DFT results

tetragonal Sn3HfTi2O9 [No. 99] / PBE / hole mass (harmonic mean over directions) 0.561 m_e
A7 antimony, biaxially strained by +0.75% in the (11-20) plane / PBEsol / volume 29.9 Å³ per atom [experimental value: unstrained Sb (R-3m): volume = 30.21 Å³/atom (299 K, diffraction)]
sarcopside-type Ni3P2O8, under an applied pressure of 9 GPa / PBEsol / lattice constant a 5.615 Å / lattice constant b 4.580 Å / lattice constant c 9.825 Å / density 4.816 g/cm³ / mean distance to the nearest neighbour 1.644 Å / shortest distance from P to its first shell of neighbours 1.525 Å [experimental value: Ni3P2O8 (P21/c): a = 5.831, b = 4.698, c = 10.11 Å (powder X-ray Rietveld refinement, on the paper's own axes)]
cubic HfS (hafnium monosulfide) [No. 225] / PET-MAD-S 1.6 (machine-learned potential) / volume 16.9 Å³ per atom
rhombohedral Bi3Sb [No. 160], biaxially strained by +1% in the (0001) plane / PBEsol / energy relative to the unstrained cell 1.668 meV/atom / mean in-plane stress, positive in tension 0.797 GPa
RuCo3Si4 [R3] / LDA / density of states within about 0.2 eV of the Fermi level 0.699 states/eV per atom / spin polarisation near the Fermi level -14.77 % / largest spin moment on one atom 0.132 μB
trigonal ScGaN2 [No. 156], keeping the ScAlN2 lattice / PBE0 / calculated smallest direct gap 4.362 eV
Cd2SeSO8 [Amm2] / PBEsol / mean electron mass 0.41 electron masses
tetragonal Au2O2Se [No. 139] / MACE-MPA-0 (machine-learned potential) / volume 13.9 Å³ per atom
hexagonal EuPtAl9 [No. 194] / PBE+U / volume 18.9 Å³ per atom
beta-tin silicon [No. 141] / PBE / density of states within about 0.2 eV of the Fermi level 0.360 states/eV per atom / mean Fermi velocity 12.46 10⁵ m/s
rhombohedral BaSrTi2O6 (BST50) [No. 160], biaxially strained by -2.4% in the (0001) plane / PBE (remark: doubtful) / hole mass (harmonic mean over directions) 1.287 m_e